| formula | space group | case | method | remark | result | measured |
|---|---|---|---|---|---|---|
| Kr | Im-3m | at 4 GPa | HSE06+D3 | - | theoretical smallest direct gap 8.994 eV | Kr (Fm-3m) at ambient pressure: band gap 11.6 eV (exciton series limit in absorption and reflection) |
| GeIn2O6Zn | R3, #146 | -0.8% uniaxial strain parallel to [0001] | DFT-HSE06 | - | mean transverse strain 0.135 % | - |
| AsHgPSr2 | Cmc21, #36 | - | DFT-PBEsol | - | bulk modulus 47 GPa | - |
| Mn2CoGe | F-43m | - | DFT-r2SCAN | doubtful: the run may have ended in a false, metastable or unconverged electronic or spin state | volume 13 Å³/atom | - |